Calculated properties

Ba₇O₈Sr in P6̄m2 by HSE06 -> calculated energy band gap 3.85 eV
CNRuTi in Amm2 by HISS -> DOS within ~0.2 eV of EF 0.140 states/eV per atom
Cu₂GaNi₂Zr in Imm2, (001) biaxial strain, ε = +0.5% by r2SCAN -> softest optical mode frequency at q = 0 (negative if unstable) 71.84 cm-1
BaCaBO3F in P-6 by r2SCAN+D3(BJ)-ATM -> directionally averaged hole effective mass (harmonic mean) 1.699 m₀
CdLiRbSe₂ in I4̄m2 by r2SCAN -> max. Γ phonon freq. (computed cell) 337.0 cm-1
Pt₂ScSn in P4/mmm by PET-OMat-S (machine-learned potential) (remark: without LO-TO splitting) -> highest optical phonon frequency at Γ 203 cm-1
ZrInSn in Cmcm by HSE12s -> cell volume per atom 22.5 Å³/atom
BaSrCa2Sb2O in I4mm by PBEsol0 -> incompressibility 47 GPa
CoIrMoW in Pmmm by optPBE-vdW (remark: without LO-TO splitting) -> highest optical phonon frequency at Γ 214 cm-1
Cl₂F₄HfRb₂ in C2/m by DD-RSH-CAM -> calculated energy band gap 10.13 eV
hexagonal lanthanum(III) oxide, +3% axial strain along [112̄0] at fixed cross-section by r2SCAN -> calculated energy band gap 4.08 eV; vs observed: unstrained La2O3 (P-3m1): band gap = 6.0 eV
NaBO₂ (sodium metaborate) in Cmc2₁, +3% strain applied along the [010] axis by PET-OMat-S+D3(BJ) (machine-learned potential) (remark: doubtful: it relaxed to a cell whose proportions differ from the given one's by over 8%) -> cell volume per atom 12.6 Å³/atom; vs observed: unstrained NaBO2 (R-3c): volume = 11.08 Å³/atom (diffraction)
AgCu₇ in Fm3̄m by EAM (force field) -> incompressibility 113 GPa
LaY3Ni4 in Cm by MACE-MPA-0 (machine-learned potential) -> cell volume per atom 20.9 Å³/atom
Au₂NiZn₃ in P4/mmm by HSE06 -> softest optical mode frequency at q = 0 (negative if unstable) 53.47 cm-1
half-Heusler MgPtSn by MS1 -> heat of formation -0.76 eV/atom